Simulation summary

| Compound | Space group | System | Functional | Remark | Result | lab value |
|---|---|---|---|---|---|---|
| ordered Zr0.2Ti0.8O2 | No. 164 | - | DFT (r2SCAN) | doubtful: it includes the strain energy of another functional's geometry | formation energy -3.2 eV/atom | - |
| KLaO6Zr2 | No. 38 | - | DFT-PBEsol | - | volume 14 Å³/atom | - |
| wolframite InO4Ta | - | ε_biax = +2% in the (010) plane | mBJ | doubtful | hole mass (harmonic mean over directions) 2.437 m_e | - |
| FePd3 | No. 59 | ↑↑↓↓ | WC | - | computed band gap 0.0 eV | FePd3 (Pm-3m): band gap 0 eV (a metal, no gap) |
| Lu4CO3 | Cmmm | -1.5% biaxial strain in the (001) plane | DFT-PBEsol | - | volume 13 Å³/atom | - |
| As6BIn5 | No. 6 | ε_biax = -1% in the (001) plane | DFT-PBEsol | - | reflectance at 589 nm 39.38 %; refractive index at 589 nm 3.914; extinction coefficient at 589 nm 1.295; refractive index at 193 nm 1.049; extinction coefficient at 193 nm 2.409 | - |
| KNi2S2 | No. 139 | - | DFT-PBEsol | - | volume 17 Å³/atom | volume 18.44 Å³/atom (diffraction) |
| MnN | No. 139 | ε_biax = +1% in the (100) plane | DFT (r2SCAN) | - | density of states within about 0.4 eV of the Fermi level 0.302 states/eV per atom; largest spin moment on one atom 3.490 μB; energy relative to the unstrained cell 2.685 meV/atom; mean in-plane stress, positive in tension 4.554 GPa | unstrained MnN (θ, tetragonally distorted rocksalt, I4/mmm): ordered moment 3.3 μB (for Mn, 298 K, neutron powder diffraction) |